MACE-MPA-0 (machine-learned potential) run on InAl5N6 (P31m), Sn substituting for Al (site 1 of 2), 1 in 15 finished: substitution energy = 3.31 eV
r2SCAN run on GeSi4C (P3m1), (11-20) surface, 5.5 Å film finished: average DOS within approximately ±0.2 eV of the Fermi level = 0.283 states/eV per atom
PBEsol run on Heusler TiFe2Sn (Fm-3m) finished: a-axis lattice constant = 5.960 Å, density = 8.729 g cm⁻³, mean distance to the closest neighbouring atom = 2.581 Å, min. internuclear distance = 2.581 Å [lab value: a = 6.074 Å (diffraction)]
LDA run on PtNiGeSi (Pmc21), (010) surface, 17.7 Å film finished: work function Φ = 4.82 eV
PBE run on HfTiGe2Si2 (C2) finished: average DOS within approximately ±0.2 eV of the Fermi level = 0.340 states/eV per atom
r2SCAN run on TiNbRh5Cu2Al5 (P4mm) (remark: doubtful: it includes the strain energy of another functional's geometry) finished: formation enthalpy = -0.78 eV/atom
PBE run on Na4SnS4 (P-42_1c) finished: formation enthalpy = -0.97 eV/atom
PBEsol run on GeSb2Se2Te2 (R-3m) finished: formation enthalpy = -0.07 eV/atom
PBEsol run on fluorite-type NiSi2, Co dopant on a Ni site (CoNi), on 1 of 8 sublattice sites finished: average DOS within approximately ±0.4 eV of the Fermi level = 0.243 states/eV per atom
WC run on Zr2BC (R-3m), (10-10)-oriented surface, 4.8 Å thick finished: work function Φ = 3.53 eV
LDA run on K2Pb3P (R-3m) finished: average volume per atom = 29.5 Å^3/atom
PBE+D3(BJ) run on Hg2GeO4 (Fddd), two-dimensional structure, 1L finished: ionization potential = 6.84 eV
r2SCAN run on Mg2CdZn2Te5 (Imm2), (010) surface, 4.4 Å film finished: conduction band minimum below the vacuum level = 3.24 eV
HSE03 run on TlNaF2 (R-3m), Mn dopant on a Na site (MnNa), on 1 of 7 sublattice sites (remark: doubtful: the moment doesn't fit the electron count, so bands are partly filled on this k-mesh) finished: calculated widest DOS gap near the Fermi level EF = 1.257 eV, calculated E_LUMO − E_HOMO = 0.000 eV, net μ_spin per cell = 4.75 Bohr magnetons, maximum spin magnetic moment on a single atom = 4.594 Bohr magnetons
HSE06 run on SnGeO4 (P-42_1m), vanadium dopant on a Sn site, x_V = 25% finished: calculated E_LUMO − E_HOMO = 3.095 eV, net μ_spin per cell = 1 Bohr magnetons, maximum spin magnetic moment on a single atom = 1.001 Bohr magnetons
PBEsol run on Bi2SbSe3 (P-3m1), Pb substituting for Sb, 1 in 4 finished: average DOS within approximately ±0.4 eV of the Fermi level = 0.499 states/eV per atom